DFT results

We ran r2SCAN on Sc2B (space group P-3m1) and found that its volume per atom is 21.5 Å3/atom.
When YMgIr (space group No. 62) is calculated with the RPA on formation and cohesion (on r2SCAN's orbitals), the RPA atomization energy per atom is 4.98 eV/atom and the RPA formation energy is -0.69 eV/atom.
When β-Mn-type Mo3Al2C is calculated with r2SCAN, the magnetization M is 0.00 μB/atom.
We ran r2SCAN on Ba2LaPaO6 (space group No. 225) and found that its volume per atom is 18.5 Å3/atom.
We ran r2SCAN on Pd8Pb (space group No. 139) and found that its calculated Eg is 0.00 eV.
We ran r2SCAN on SrAg5Bi3 (space group Pnma) and found that its mass density is 9.22 g/cm3, its energy above the lowest-energy combination of other phases is 106 meV atom⁻¹, its atomisation energy per atom is 2.69 eV/atom and its D(EF) is 0.33 per eV per atom.
When TiAsO3 (space group No. 5) is calculated with r2SCAN+U+rVV10, the mass density is 4.21 g/cm3, the energy above the lowest-energy combination of other phases is 70 meV atom⁻¹ and the D(EF) is 0.03 per eV per atom.
When CuFeSc2O5 (space group No. 187) is calculated with r2SCAN, the maximum local magnetic moment is 3.63 Bohr magnetons, the spontaneous magnetization is 0.00 T and the energetic preference for ferromagnetism over the lowest-lying alternative ordering is -322 meV per magnetic atom.
We ran HSE06 on BeMoN2 (space group No. 186) and found that its calculated smallest direct gap is 1.91 eV.
When Nb5Ru4B (space group P21/m) is calculated with r2SCAN, the volume per atom is 14.9 Å3/atom.
When KMnMoO4F (space group No. 15) is calculated with HSE06, the magnetization M is 0.00 μB/atom.
We ran r2SCAN on MnCo2B (011) (space group No. 38) and found that its specific surface energy is 2.04 J/m².
When Ca2HfH8 (space group P-3m1) is calculated with r2SCAN, the volume per atom is 8.9 Å3/atom.
We ran r2SCANh on Ag2PbBi2Te2 (space group R-3m) and found that its mass density is 7.74 g/cm3 and its energy above the lowest-energy combination of other phases is 70 meV atom⁻¹.
We ran r2SCAN on Ti2Pd2In (310) (space group No. 127) and found that its E_vac − EF is 4.21 eV.
We ran r2SCAN on CsGe (space group No. 142) and found that its volume per atom is 39.0 Å3/atom. Measurements on CsGe (P-43n) find a volume of 39.77 Å³/atom (296 K, diffraction).